Simulation summary

Formula  Symmetry  Case  Theory  Remark  Result  measured
monoclinic Al$_{3}$V$_{2}$  C2/m, No. 12  uniaxial [001] strain of -2%  r2SCAN  -  longest V–X distance (X = first-shell neighbor) 2.710 Å; strain averaged over the two transverse directions 0.607 %  -
hexagonal Mo$_{2}$BGa  P6$_{3}$/mmc, No. 194  -  PET-OMat-S (machine-learned potential)  -  ΔH$_{f}$ -0.2 eV atom⁻¹  -
orthorhombic AlRu$_{3}$Mo$_{2}$  Cmmm, No. 65  same cell size and shape as Nb$_{2}$Ru$_{3}$Al  r2SCAN+SOC  -  calculated bandgap 0.0 eV  -
HfTiC2  Pmmn  -  WC  -  density of electronic states g(E) within roughly 0.2 eV on either side of the Fermi level 0.150 states/eV per atom  -
tetragonal Pd$_{4}$Zr$_{3}$As$_{4}$  I-42m, No. 121  same cell size and shape as Zr$_{3}$Pd$_{4}$Sb$_{4}$  r2SCAN  without LO-TO splitting  highest-frequency Γ mode without LO–TO splitting 188 cm^-1  -
tetragonal Bi$_{2}$Ca$_{3}$Sr$_{2}$O$_{2}$  P-4m2, No. 115  -  r2SCAN0  -  average volume per atom 26 Å^3/atom  -
tetragonal Zn$_{2}$RuY$_{3}$  P4/mmm, No. 123  -  PBEsol+DMFT  -  highest long-lived on-site d-electron moment in the paramagnetic (PM) phase 0.057 Bohr magnetons; largest instantaneous d-shell magnetic moment 1.441 Bohr magnetons; mass enhancement factor 1.023  -
orthorhombic Ga$_{2}$BaS$_{2}$Te$_{2}$  Cccm, No. 66  -  r2SCAN  -  average volume per atom 32 Å^3/atom  -
cubic SnAlMo$_{6}$  Pm-3, No. 200  -  TM  -  ΔH$_{f}$ -0.1 eV atom⁻¹  -
rhombohedral ordered CdSe$_{0.75}$Te$_{0.25}$  R-3m, No. 166  -  PET-MAD-S 1.6 (machine-learned potential)  -  lowest zone-centre optic mode frequency (negative when imaginary) 39.36 cm^-1  -
half-Heusler ScPtSb  F-43m  -3% biaxial strain in the (110) plane  PET-MAD-S 1.6 (machine-learned potential)  -  strain energy 27.78 meV/atom; average in-plane stress (tensile positive) -7.223 GPa  -
cubic HfMg$_{4}$GeO$_{8}$  F-43m, No. 216  -  PBEsol  -  average volume per atom 11 Å^3/atom  -
orthorhombic AlInAsSb  Pmm2, No. 25  -  r2SCAN  -  lowest zone-centre optic mode frequency (negative when imaginary) 37.03 cm^-1  -
CsRbCd2P2  P4mm  -  PBEsol  -  Debye temperature Θ$_{D}$ from the average sound velocity 192.4 K  -
2H-tungsten disulphide  P6$_{3}$/mmc, No. 194  -  r2SCAN+rVV10  -  average volume per atom 18 Å^3/atom  volume = 17.68 Å³/atom (diffraction)
orthorhombic WScN$_{3}$  Pmc2$_{1}$, No. 26  -  r2SCAN  -  static ε$_{r}$ 31  -
tetragonal In$_{3}$AlZn$_{2}$Zr$_{6}$  I4mm, No. 107  -  PET-OMAD-S (machine-learned potential)  -  stiffness matrix element C44 78.32 GPa; ν (Hill average) 0.302; longitudinal sound velocity v$_{l}$ (polycrystalline) 4.692 km/s; aggregate shear-wave velocity V$_{S}$ 2.501 km/s; Debye temperature Θ$_{D}$ from the average sound velocity 308.3 K  -
wolframite-type nickel molybdate  -  (001)-plane biaxial strain: -3%, cell clamped out of plane  MACE-MPA-0+D3(BJ) (machine-learned potential)  not the ground state; without LO-TO splitting  highest-frequency Γ mode without LO–TO splitting 870 cm^-1  unstrained NiMoO4 (P2/c): highest zone-centre phonon = 852 cm⁻¹ (polycrystal, 295 K, Raman spectroscopy)
rhombohedral RhAuS$_{2}$  R-3m, No. 166  -  SevenNet-l3i5 (machine-learned potential)  -  lowest zone-centre optic mode frequency (negative when imaginary) 66.15 cm^-1  -
KBr  Cmcm  -  MS0  -  average volume per atom 45 Å^3/atom  KBr (Fm-3m): volume = 35.69 Å³/atom (diffraction)
orthorhombic MoTaAs$_{2}$  Imm2, No. 44  under biaxial strain of +2% in the (100) plane  PET-OMAD-S (machine-learned potential)  -  average volume per atom 17 Å^3/atom  -
tetragonal Al$_{2}$InNP$_{2}$  I-4m2, No. 119  -  TPSSh  -  calculated bandgap 0.9 eV  -
rhombohedral ordered CdSe$_{0.5}$Te$_{0.5}$  R-3m, No. 166  -  r2SCAN  without LO-TO splitting  highest-frequency Γ mode without LO–TO splitting 155 cm^-1  -
cubic silver(I) oxide  Fm-3m, No. 225  -  PBEsol  without LO-TO splitting  highest-frequency Γ mode without LO–TO splitting 109 cm^-1  Ag2O (Pn-3m): highest zone-centre phonon = 540 cm⁻¹ (powder, 300 K, far-infrared absorption)
monoclinic Bi$_{2}$Ga$_{2}$Cs$_{2}$O  C2/m, No. 12  -  HSE06  -  density ρ 6.080 g/cm3; average nearest-neighbor distance ⟨d$_{NN}$⟩ 2.565 Å; cell length a 13.13 Å; b lattice parameter 4.559 Å; lattice parameter c 8.962 Å; lattice parameter β (conventional cell) 121.3 °  -
AuCu4Sn  F-43m  -  HSEsol  -  calculated bandgap 0.0 eV  -
antifluorite magnesium silicide  -  uniaxial strain ∥ [001]: +2.4%, transverse dimensions constant  r2SCANh  -  calculated bandgap 0.7 eV  unstrained Mg2Si (cubic, Fm-3m): band gap = 0.77 eV
CoPd3  P4/mmm  +2% biaxial strain in the (001) plane  CHGNet 0.3.0 (machine-learned potential)  -  lowest zone-centre optic mode frequency (negative when imaginary) 73.01 cm^-1  -
Cd4PbS3Te2  R3m  -  TASK  -  effective mass of electrons 0.27 m_0  -
ZrTiSn  P4/nmm  -  PET-MAD-S 1.6 (machine-learned potential)  -  lowest zone-centre optic mode frequency (negative when imaginary) 98.14 cm^-1  -
NbPdAl  P63/mmc  -  r2SCAN  -  density ρ 7.958 g/cm3; average nearest-neighbor distance ⟨d$_{NN}$⟩ 2.629 Å; cell length a 4.507 Å; lattice parameter c 5.368 Å; average distance from the Al site to its 11 nearest neighbors 2.795 Å  -
ScGa2AlN4  P3m1  -1.5% biaxial strain in the (0001) plane  r2SCAN  -  cell length a 3.193 Å; lattice parameter c 10.58 Å; density ρ 4.753 g/cm3; average nearest-neighbor distance ⟨d$_{NN}$⟩ 1.936 Å; minimum first-shell coordination distance d$_{min}$ of N 1.874 Å; longest N–X distance (X = first-shell neighbor) 2.140 Å  -